MgGa2As2Te2Se2 [R-3m, #166] by a learned potential, on a structure that the potential relaxed and DFT didn't => volume by a learned potential, on a structure that it relaxed and DFT didn't 25.21 Å³ per atom, formation energy by a learned potential, on a structure that it relaxed and DFT didn't -0.469 eV per atom, energy above rivals by a learned potential, on a structure that it relaxed and DFT didn't 163 meV per atom
Ti3BeB4C [P-6m2] by a learned potential, on a structure that the potential relaxed and DFT didn't => volume by a learned potential, on a structure that it relaxed and DFT didn't 8.49 Å³ per atom, formation energy by a learned potential, on a structure that it relaxed and DFT didn't -0.905 eV per atom, energy above rivals by a learned potential, on a structure that it relaxed and DFT didn't 7 meV per atom
GeTe3 [P4/mmm, #123] by a learned potential, on a structure that the potential relaxed and DFT didn't => volume by a learned potential, on a structure that it relaxed and DFT didn't 28.91 Å³ per atom, formation energy by a learned potential, on a structure that it relaxed and DFT didn't 0.061 eV per atom, energy above rivals by a learned potential, on a structure that it relaxed and DFT didn't 100 meV per atom
LiRh2SnSi2 [P63/mmc, #194] by a learned potential, on a structure that the potential relaxed and DFT didn't => volume by a learned potential, on a structure that it relaxed and DFT didn't 14.44 Å³ per atom, formation energy by a learned potential, on a structure that it relaxed and DFT didn't -0.569 eV per atom, energy above rivals by a learned potential, on a structure that it relaxed and DFT didn't 103 meV per atom
HfZrOs2Sb2 [P-4m2, #115] by a learned potential, on a structure that the potential relaxed and DFT didn't => volume by a learned potential, on a structure that it relaxed and DFT didn't 20.88 Å³ per atom, formation energy by a learned potential, on a structure that it relaxed and DFT didn't -0.399 eV per atom, energy above rivals by a learned potential, on a structure that it relaxed and DFT didn't 177 meV per atom
La4Ni5C3 [Cmmm, #65] by a learned potential, on a structure that the potential relaxed and DFT didn't => volume by a learned potential, on a structure that it relaxed and DFT didn't 17.48 Å³ per atom, formation energy by a learned potential, on a structure that it relaxed and DFT didn't -0.231 eV per atom, energy above rivals by a learned potential, on a structure that it relaxed and DFT didn't 90 meV per atom
AgZn2BO4 [Pbca, #61] by a learned potential, on a structure that the potential relaxed and DFT didn't => volume by a learned potential, on a structure that it relaxed and DFT didn't 13.23 Å³ per atom, formation energy by a learned potential, on a structure that it relaxed and DFT didn't -1.707 eV per atom, energy above rivals by a learned potential, on a structure that it relaxed and DFT didn't 94 meV per atom
Ni9CdIn6Ga2 [P6/mmm, #191] by a learned potential, on a structure that the potential relaxed and DFT didn't => volume by a learned potential, on a structure that it relaxed and DFT didn't 16.38 Å³ per atom, formation energy by a learned potential, on a structure that it relaxed and DFT didn't -0.226 eV per atom, energy above rivals by a learned potential, on a structure that it relaxed and DFT didn't 65 meV per atom
FeB2 [Pmmn] by a learned potential, on a structure that the potential relaxed and DFT didn't => volume by a learned potential, on a structure that it relaxed and DFT didn't 7.66 Å³ per atom, formation energy by a learned potential, on a structure that it relaxed and DFT didn't -0.143 eV per atom, energy above rivals by a learned potential, on a structure that it relaxed and DFT didn't 50 meV per atom; vs experiment: FeB2 (P6/mmm): volume 8.12 Å³/atom (diffraction)
La4As3 [R-3m] by a learned potential, on a structure that the potential relaxed and DFT didn't => volume by a learned potential, on a structure that it relaxed and DFT didn't 31.73 Å³ per atom, formation energy by a learned potential, on a structure that it relaxed and DFT didn't -1.446 eV per atom, energy above rivals by a learned potential, on a structure that it relaxed and DFT didn't 62 meV per atom
BaTi2N3 [I4/mmm, #139] by a learned potential, on a structure that the potential relaxed and DFT didn't => volume by a learned potential, on a structure that it relaxed and DFT didn't 13.39 Å³ per atom, formation energy by a learned potential, on a structure that it relaxed and DFT didn't -1.384 eV per atom, energy above rivals by a learned potential, on a structure that it relaxed and DFT didn't 138 meV per atom
NbVC2 [R-3m, #166] by a learned potential, on a structure that the potential relaxed and DFT didn't => volume by a learned potential, on a structure that it relaxed and DFT didn't 10.01 Å³ per atom, formation energy by a learned potential, on a structure that it relaxed and DFT didn't -0.538 eV per atom, energy above rivals by a learned potential, on a structure that it relaxed and DFT didn't 72 meV per atom